| Formula | Symmetry | System | Method | Volume [Å^3/atom] | lab value |
|---|---|---|---|---|---|
| α-Fe2O3 | R-3c | at 5 GPa | PBEsol | 8.3 | Fe2O3 (R-3c) at ambient pressure: volume 10.06 Å³/atom (diffraction) |